| Compound | Symmetry | System | Functional | Remark | Result | measured |
|---|---|---|---|---|---|---|
| CdS2Te2Zn3 | Cmm2 | under uniaxial strain of +1% in the [001] direction | DFT-r2SCAN | - | lattice parameter a 8.246 Å; b 8.345 Å; cell length c 5.891 Å; density ρ 5.144 g/cm^3; mean nearest-neighbor separation 2.472 Å; shortest S–X distance (X in the first shell) 2.387 Å | - |
| HfZr3Se8 | P-4m2 | at 1 GPa | DFT (LDA) | - | lattice parameter a 4.533 Å; cell length c 13.08 Å; density ρ 6.697 g/cm^3; mean nearest-neighbor separation 2.641 Å | - |
| Na3Cl2I | P-3m1 | +0.8% biaxial strain in the (0001) plane | DFT-PBE | - | lattice parameter a 4.260 Å; cell length c 10.28 Å; density ρ 2.741 g/cm^3; mean nearest-neighbor separation 2.960 Å; shortest Na–X distance (X in the first shell) 2.917 Å; longest Na bond length in the first coordination shell 3.173 Å | - |
| Os2Sc | P6_3/mmc | under uniaxial strain of +1% in the [1-100] direction | DFT-r2SCAN | doubtful: the k-mesh, or the interpolation on it, may be too coarse | lattice parameter a 5.201 Å; cell length c 8.553 Å | unstrained Os2Sc (MgZn2 type (C14), P63/mmc): a = 5.188, c = 8.505 Å |
| Cs3Mn2F7 | I4/mmm | - | PBE+U | - | lattice parameter a 4.403 Å; cell length c 23.71 Å | - |
| TaTe4 | P4/mcc | -2.4% biaxial strain in the (001) plane | DFT-PBEsol | - | lattice parameter a 6.332 Å; cell length c 6.812 Å; density ρ 8.407 g/cm^3; mean nearest-neighbor separation 2.851 Å; shortest Te–X distance (X in the first shell) 2.851 Å; longest Te bond length in the first coordination shell 3.234 Å | unstrained TaTe4 (P4/mcc): a = 6.51, c = 6.81 Å (powder X-ray diffraction) |
| Fe2CoNi | P4/mmm | +1% biaxial strain in the (001) plane | DFT-PBE | - | lattice parameter a 2.920 Å; density ρ 8.226 g/cm^3; mean nearest-neighbor separation 2.470 Å; shortest Co–X distance (X in the first shell) 2.468 Å; longest Co bond length in the first coordination shell 2.920 Å; εzz (z normal to the (001) plane) -1.724 % | - |
| C5Mo4Ti4 | Cm | - | DFT-PBE | - | lattice parameter a 10.41 Å; b 6.093 Å; cell length c 6.050 Å; density ρ 6.704 g/cm^3; mean nearest-neighbor separation 2.095 Å; cell angle beta (conventional cell) 124.9 degrees | - |
| AuLa2Mn3Si4 | P-4m2 | (001) plane strained biaxially by +1.5% | DFT (LDA) | - | lattice parameter a 4.115 Å; cell length c 9.970 Å; density ρ 7.396 g/cm^3; mean nearest-neighbor separation 2.542 Å; shortest Si–X distance (X in the first shell) 2.325 Å; longest Si bond length in the first coordination shell 2.556 Å | - |
| Ba2Cu3O7Sc | Pmmm | pressure: 8 GPa | DFT-PBEsol | - | lattice parameter a 3.673 Å; b 3.775 Å; cell length c 11.08 Å; density ρ 6.725 g/cm^3; mean nearest-neighbor separation 2.015 Å; shortest Cu–X distance (X in the first shell) 1.842 Å | - |
| iron selenide (FeSe) | P4/nmm | - | rev-vdW-DF2 | doubtful | lattice parameter a 3.643 Å; cell length c 5.472 Å; density ρ 6.166 g/cm^3; mean nearest-neighbor separation 2.300 Å | a = 3.765 Å (bulk, unstrained), density = 6.7 g/cm³ (300 K) |
| GeO8Sn3 | Immm | - | DFT-PBEsol | - | lattice parameter a 6.270 Å; b 6.630 Å; cell length c 6.646 Å; density ρ 6.693 g/cm^3; mean nearest-neighbor separation 1.969 Å | - |
| LiNaO | P4/nmm | (001) plane strained biaxially by -0.8% | DFT-PBEsol | - | lattice parameter a 3.337 Å; cell length c 5.372 Å; density ρ 2.550 g/cm^3; mean nearest-neighbor separation 2.116 Å; shortest Na–X distance (X in the first shell) 2.376 Å; longest Na bond length in the first coordination shell 2.996 Å | - |
| Au2CdEuGe | P4/nmm | - | PBE+U | - | lattice parameter a 6.457 Å; cell length c 5.655 Å | - |
| Ni3CuSnP10 | R3m | - | DFT-PBE | - | lattice parameter a 7.053 Å; cell length c 17.67 Å | - |
| Bi2SbTe3 | P3m1 | under uniaxial strain of -1.2% in the [1-100] direction | PBE+D3(BJ) | - | lattice parameter a 4.347 Å; cell length c 23.79 Å; density ρ 7.812 g/cm^3; mean nearest-neighbor separation 3.067 Å; shortest Te–X distance (X in the first shell) 3.005 Å; longest Te bond length in the first coordination shell 3.415 Å | - |